CdMg3O6Zn2 (#156), -0.5% uniaxial strain along [11-20] by DFT-PBE → a 3.344 angstrom, c lattice constant 16.14 angstrom, mass per unit volume 4.395 g cm⁻³, mean NN distance 2.010 angstrom, d_min(Cd–first shell) 2.162 angstrom, longest Cd bond length in the first coordination shell 2.263 angstrom
SSeSn (#156) by PBE+D3(BJ) → a 3.752 angstrom, c lattice constant 11.86 angstrom, mass per unit volume 5.277 g cm⁻³, mean NN distance 2.656 angstrom
Ni2PdSi4Ti (#6), -3% biaxial strain in the (001) plane by DFT (LDA) → a 5.470 angstrom, lattice constant b 2.865 angstrom, c lattice constant 6.555 angstrom, mass per unit volume 6.208 g cm⁻³, mean NN distance 2.344 angstrom, d_min(Ti–first shell) 2.483 angstrom
Al5Cu2Ni3 (#123), -1.5% uniaxial strain along [110] by DFT-PBE → a 2.881 angstrom, c lattice constant 15.08 angstrom, mass per unit volume 5.815 g cm⁻³, mean NN distance 2.502 angstrom, d_min(Cu–first shell) 2.577 angstrom, longest Cu bond length in the first coordination shell 3.039 angstrom
CaB2MnO6 (R-3) by PBE+U → a 4.772 angstrom, c lattice constant 15.86 angstrom
ordered W0.5Mo0.5Si2 (#12), -4.5% biaxial strain in the (001) plane by DFT-PBEsol → a 8.070 angstrom, lattice constant b 3.054 angstrom, c lattice constant 6.506 angstrom, mass per unit volume 8.700 g cm⁻³, mean NN distance 2.508 angstrom, d_min(Mo–first shell) 2.519 angstrom
HfSe2, sheet by DFT-PBEsol → a 3.709 angstrom, mean NN distance 2.655 angstrom, z_max − z_min of the atomic positions 3.140 angstrom, d_min(Se–first shell) 2.655 angstrom, longest Se bond length in the first coordination shell 2.655 angstrom
PdPt3 (#65), +1% uniaxial strain along [100] by DFT-PBEsol → a 5.593 angstrom, lattice constant b 7.761 angstrom, c lattice constant 2.751 angstrom, mass per unit volume 19.24 g cm⁻³, mean NN distance 2.751 angstrom, d_min(Pd–first shell) 2.751 angstrom
BrMoP (#187), at 6 GPa by PBE+D3(BJ) → a 3.119 angstrom, c lattice constant 11.87 angstrom, mass per unit volume 6.868 g cm⁻³, mean NN distance 2.511 angstrom, d_min(Mo–first shell) 2.419 angstrom, longest Mo bond length in the first coordination shell 2.604 angstrom
Mg2MnP2O8 (P21/c) by PBE+U → a 5.133 angstrom, lattice constant b 8.519 angstrom, c lattice constant 9.080 angstrom, β (conventional cell) 120.6 degrees; vs measured: a = 5.113 Å (X-ray powder diffraction, on the paper's own axes)
layered LiCoO2 (R-3m), +1.5% uniaxial strain along [0001] by DFT-PBEsol → a 2.809 angstrom, c lattice constant 14.00 angstrom, mass per unit volume 5.096 g cm⁻³, mean NN distance 1.956 angstrom, d_min(O–first shell) 1.909 angstrom, longest O bond length in the first coordination shell 2.095 angstrom; vs measured: unstrained LiCoO2 (hexagonal, ordered rocksalt, R-3m): a = 2.815, c = 14.05 Å (298 K); unstrained LiCoO2 (layered, R-3m): density = 5.1 g/cm³ (theoretical density)
TiZn2 (P63/mmc) by DFT-PBE → a 5.079 angstrom, c lattice constant 8.170 angstrom, mass per unit volume 6.501 g cm⁻³, mean NN distance 2.636 angstrom; vs measured: a = 5.064, c = 8.21 Å (diffraction)